Computed values

TiAs in Cmcm; DFT-r2SCAN; lattice parameter a: 3.640 Å; length of lattice vector b: 6.313 Å; length of lattice vector c: 12.05 Å; crystallographic density Dx: 5.891 g/cm³; avg. NN distance rNN: 2.561 Å; mean interatomic distance between titanium and its 6 nearest neighbouring atoms: 2.588 Å
Al3Ag3MoTi in Pmmm, orthorhombic; DFT-PBEsol; lattice parameter a: 4.030 Å; length of lattice vector b: 4.113 Å; length of lattice vector c: 7.661 Å; crystallographic density Dx: 7.171 g/cm³; avg. NN distance rNN: 2.734 Å; mean interatomic distance between molybdenum and its 12 nearest neighbouring atoms: 2.803 Å
InSeS in P2_1/c, monoclinic, cadmium dopant on an indium site (Cd_In), substitution level 1/8; DFT-r2SCAN; lattice parameter a: 5.431 Å; length of lattice vector b: 8.614 Å; length of lattice vector c: 6.761 Å; ⟨d⟩ from the doped site to its 5 NNs: 2.684 Å; relative change in volume per atom: -0.767 %
Al2Mn3B2 in Cmmm, orthorhombic; DFT-PBEsol; lattice parameter a: 2.855 Å; length of lattice vector b: 17.11 Å; length of lattice vector c: 2.815 Å; crystallographic density Dx: 5.804 g/cm³; avg. NN distance rNN: 2.107 Å; shortest interatomic distance d_min: 1.736 Å
Ga4N2PSb in Pmm2, orthorhombic; DFT-r2SCAN; lattice parameter a: 3.629 Å; length of lattice vector b: 3.683 Å; length of lattice vector c: 10.17 Å
Ti2GaCuO6 in R3, rhombohedral, manganese dopant on a copper site (Mn_Cu), substitution level 1/4; DFT-r2SCAN; lattice parameter a: 5.080 Å; length of lattice vector c: 13.75 Å; ⟨d⟩ from the doped site to its 3 NNs: 2.066 Å; relative change in volume per atom: 0.651 %
Al3ZnCu4 in Pmma, orthorhombic, indium dopant on an aluminum site (In_Al) (site 1 of 3), substitution level 1/12; DFT-r2SCAN; lattice parameter a: 8.474 Å; length of lattice vector b: 5.538 Å; length of lattice vector c: 4.454 Å; ⟨d⟩ from the doped site to its 12 NNs: 2.722 Å; relative change in volume per atom: 2.010 %
NiCu3 in P4/mmm, Mn substituting for Cu (next to 8 Cu and 4 Ni), 1 in 24; DFT-r2SCAN; lattice parameter a: 2.524 Å; length of lattice vector c: 7.048 Å; ⟨d⟩ from the doped site to its 12 NNs: 2.536 Å; relative change in volume per atom: 0.843 %
AlGa3As2Sb2 in C2, monoclinic; DFT-r2SCAN; lattice parameter a: 8.357 Å; length of lattice vector b: 11.82 Å; length of lattice vector c: 4.181 Å
Al7As5Sb2 in R3m; DFT-r2SCAN; lattice parameter a: 4.115 Å; length of lattice vector c: 70.71 Å
W5Mo4 in I4/mmm; DFT-r2SCAN; lattice parameter a: 9.493 Å; length of lattice vector c: 3.166 Å; crystallographic density Dx: 15.17 g/cm³; avg. NN distance rNN: 2.739 Å; mean interatomic distance between molybdenum and its 8 nearest neighbouring atoms: 2.740 Å
AlFeSi in I4mm, tetragonal; DFT-r2SCAN; lattice parameter a: 3.048 Å; length of lattice vector c: 7.779 Å
Cd3MgTe4 in P-43m, cubic, sulfur dopant on a tellurium site (S_Te), substitution level 1/16; DFT-r2SCAN; lattice parameter a: 6.487 Å; ⟨d⟩ from the doped site to its 4 NNs: 2.572 Å; relative change in volume per atom: -2.111 %
KPO2F2 in Pnma, orthorhombic, germanium dopant on a phosphorus site (Ge_P), substitution level 1/4; DFT-HSE06; lattice parameter a: 8.250 Å; length of lattice vector b: 6.241 Å; length of lattice vector c: 8.060 Å; ⟨d⟩ from the doped site to its 4 NNs: 1.719 Å; relative change in volume per atom: 4.996 %
RhNaK2F6 in Fm-3m, cubic, iridium dopant on a rhodium site (Ir_Rh), substitution level 1/4; DFT-r2SCAN; lattice parameter a: 8.344 Å; ⟨d⟩ from the doped site to its 6 NNs: 2.005 Å; relative change in volume per atom: 0.454 %
AlB2-type VB2, tungsten dopant on a vanadium site (W_V), 12.5% W substitution; DFT-r2SCAN; lattice parameter a: 3.000 Å; length of lattice vector c: 3.043 Å; ⟨d⟩ from the doped site to its 12 NNs: 2.332 Å; relative change in volume per atom: 1.723 %
BiLaRb2S4 in P2/m, monoclinic, titanium dopant on a lanthanum site (Ti_La), substitution level 1/4; DFT-r2SCAN; lattice parameter a: 7.240 Å; length of lattice vector b: 4.166 Å; length of lattice vector c: 8.028 Å; ⟨d⟩ from the doped site to its 6 NNs: 2.603 Å; relative change in volume per atom: -3.339 %
AgAu6Mg in P-6m2, hexagonal; DFT-r2SCAN; lattice parameter a: 5.804 Å; length of lattice vector c: 4.776 Å
In2AgAu6Sb in Cm, monoclinic; DFT-r2SCAN; lattice parameter a: 13.82 Å; length of lattice vector b: 4.689 Å; length of lattice vector c: 7.807 Å
chalcopyrite InAgS2 in I-42d, tetragonal, rhodium dopant on a silver site (Rh_Ag), substitution level 1/8; DFT-r2SCAN; lattice parameter a: 5.884 Å; length of lattice vector c: 11.26 Å; ⟨d⟩ from the doped site to its 4 NNs: 2.395 Å; relative change in volume per atom: -0.977 %
orthorhombic MgSiN2, selenium dopant on a nitrogen site (Se_N) (site 2 of 2), 6.25% Se substitution; DFT-HSE06; lattice parameter a: 5.426 Å; length of lattice vector b: 6.511 Å; length of lattice vector c: 5.059 Å; ⟨d⟩ from the doped site to its 2 NNs: 2.337 Å; relative change in volume per atom: 5.673 %
KNCO in R3m, rhombohedral, germanium dopant on a nitrogen site (Ge_N), substitution level 1/16; DFT-PBEsol; lattice parameter a: 4.185 Å; length of lattice vector c: 15.89 Å; mean nearest-neighbor distance dNN of the dopant site: 1.796 Å; relative change in volume per atom: 2.692 %
Mo3CrC4 in Imm2; DFT-r2SCAN; lattice parameter a: 2.878 Å; length of lattice vector b: 11.07 Å; length of lattice vector c: 4.968 Å; crystallographic density Dx: 8.135 g/cm³; avg. NN distance rNN: 2.131 Å; shortest interatomic distance d_min: 2.116 Å
rock salt KH; DFT-PBEsol; lattice parameter a: 5.575 Å; crystallographic density Dx: 1.538 g/cm³; avg. NN distance rNN: 2.787 Å; mean interatomic distance between potassium and its 6 nearest neighbouring atoms: 2.787 Å [lab value: a = 5.71 Å (rock salt), density 1470 kg/m³ (298 K)]
Pd9Mg2Ca in P4/mmm, tetragonal; DFT-r2SCAN; lattice parameter a: 4.004 Å; length of lattice vector c: 11.88 Å
L12 Pd3Ti, ruthenium dopant on a titanium site (Ru_Ti), substitution level 1/8; DFT-r2SCAN; lattice parameter a: 3.902 Å; ⟨d⟩ from the doped site to its 12 NNs: 2.780 Å; relative change in volume per atom: 0.271 %
wolframite-type GaTaO4 in P2/c, Gd substituting for Ta, 1 in 4; DFT-PBEsol; lattice parameter a: 4.701 Å; length of lattice vector b: 5.592 Å; length of lattice vector c: 5.033 Å; ⟨d⟩ from the doped site to its 6 NNs: 2.245 Å; relative change in volume per atom: 3.842 %
Bi2Ca4O in I4/mmm, tetragonal; DFT-r2SCAN; lattice parameter a: 4.737 Å; length of lattice vector c: 16.50 Å [lab value: a = 4.719 Å]
Al3ZnCa3Ge2 in P-62m, hexagonal; DFT-r2SCAN; lattice parameter a: 7.024 Å; length of lattice vector c: 4.380 Å; crystallographic density Dx: 3.655 g/cm³; avg. NN distance rNN: 2.808 Å; shortest interatomic distance d_min: 2.737 Å
SiBiSe3 in R-3, In substituting for Si, 1 in 6; r²SCAN+D3(BJ); lattice parameter a: 6.827 Å; length of lattice vector c: 20.45 Å; ⟨d⟩ from the doped site to its 4 NNs: 2.581 Å; relative change in volume per atom: 0.713 %
MoTaN in P4/nmm, tetragonal; DFT-r2SCAN; lattice parameter a: 3.077 Å; length of lattice vector c: 7.814 Å [lab value: a = 3.081, c = 7.8 Å (diffraction)]
Sc9In3N2 in P-3m1, Zn substituting for In (site 2 of 2), 1 in 6; DFT-r2SCAN; lattice parameter a: 6.328 Å; length of lattice vector c: 7.761 Å; ⟨d⟩ from the doped site to its 12 NNs: 3.146 Å; relative change in volume per atom: -0.983 %